Computed values

TeSe (C2) by PBEsol -> calculated gap between the highest occupied and lowest unoccupied levels 0.083 eV
InGa₃AlN₅ (Cm, no. 8), Alᵢ⁰ defect, 30-atom host supercell, chemical potentials taken from the elemental phases by MACE-MPA-0 (machine-learned potential) -> energy of formation 3.29 eV
Ge5SiAsP5 (Cm), sheet, 1 layer by HSE06@PBE (remark: doubtful) -> E_vac − E_CBM 3.74 eV
lautite (CuAsS), (010) facet, 3.8 Å thin film by PBE+D3(BJ) (remark: doubtful: it includes the strain energy of another functional's geometry) -> γ_surf 0.63 J/m2
copper diselenide (CuSe₂) (Pnnm, no. 58), (010) facet, 12.5 Å thin film by r2SCAN+rVV10 -> mean density of states in a window of roughly ±0.2 eV centred on EF 0.514 states/eV per atom
InTe (R3m), sheet, 1 layer by PET-MAD-S 1.6+D3(BJ) (machine-learned potential) -> energy of cleavage 0.30 J/m2
zinc germanium dinitride (ZnGeN₂) (R3m, no. 160), (112̄0) facet, 6.4 Å thin film by SevenNet-0 (machine-learned potential) -> γ_surf 1.07 J/m2
InGaPAs (P3m1), (11-20) surface, 4.1 Å film by HSEsol -> calculated VBM–CBM gap 2.40 eV
HfSiO4 (Cmmm), (010) surface, 6.5 Å film by HSE06@PBE -> calculated VBM–CBM gap 4.04 eV; vs lab value: bulk HfSiO4 (amorphous): band gap 6.0 eV
hafnium zirconate (HfZrO₄) (P2₁, no. 4), (001) facet, 10.5 Å thin film by PBEsol -> ionization energy 3.81 eV
cubic strontium zirconium oxide (Pm3̄m, no. 221) by PBE -> V/N 14.6 Å³ per atom; vs lab value: SrZrO3 (Pnma): volume 13.79 Å³/atom (diffraction)
MnBi2Te4 (R-3m), sheet, 1 layer by vdW-DF-cx -> calculated VBM–CBM gap 0.84 eV; vs lab value: MnBi2Te4 (R-3m): band gap 0.06 eV (film, 2 layers, 7 eV laser ARPES)
Cd₂SeTe(112̄0) slab (P3m1, no. 156), 6.8 Å thin film by PBE0@PBE -> calculated minimum direct energy gap 3.046 eV
MgZnSe2 (R3m) by PBEsol -> calculated VBM–CBM gap 1.56 eV
MAX-phase niobium gallium carbide, P(C) defect, on 1 of 8 sublattice sites by LDA (remark: doubtful: it includes the strain energy of another functional's geometry) -> substitution energy E_sub 1.50 eV
PtNiSi₂(110) slab (P4mm, no. 99), 6.9 Å thin film by r2SCAN -> mean density of states in a window of roughly ±0.2 eV centred on EF 0.241 states/eV per atom
Eu₄Se₃S (Pm3̄m, no. 221) by MACE-MPA-0 (machine-learned potential) -> V/N 27.9 Å³ per atom
wurtzite gallium monophosphide(101̄0) slab, 9.9 Å thin film by LDA -> average distance from each atom to its closest neighbor 2.294 Å, slab thickness between the outermost nuclei 8.095 Å, shortest interatomic distance d_min 2.233 Å
LaAu2Si2 (I4/mmm) by PW91 -> calculated VBM–CBM gap 0.00 eV
Hf₄Se₃Te₅ (P3m1, no. 156) by SCAN (remark: doubtful: it includes the strain energy of another functional's geometry) -> E_form -1.08 eV per atom
NbSi₃C₄ (P3m1, no. 156) by PBEsol -> a-axis length 3.127 Å, unit-cell parameter c 10.61 Å, density 4.163 g/cc, average distance from each atom to its closest neighbor 1.916 Å, shortest interatomic distance d_min 1.890 Å
Ge₇Si₃ (R3m, no. 160), V(Si)⁰ defect (site 3 of 3), supercell of 30 atoms by PBE -> average outward displacement of the defect's nearest neighbors -0.279 Å, maximum host-atom displacement 0.497 Å
potassium trichlorocadmate (KCdCl₃) (Pm3̄m, no. 221) by PBEsol -> calculated largest eigenvalue gap in the neighborhood of the Fermi level 1.718 eV, calculated gap between the highest occupied and lowest unoccupied levels 1.718 eV
GaAl₅Sb₆ (Pm, no. 6) by HSE06@PBE -> calculated VBM–CBM gap 1.44 eV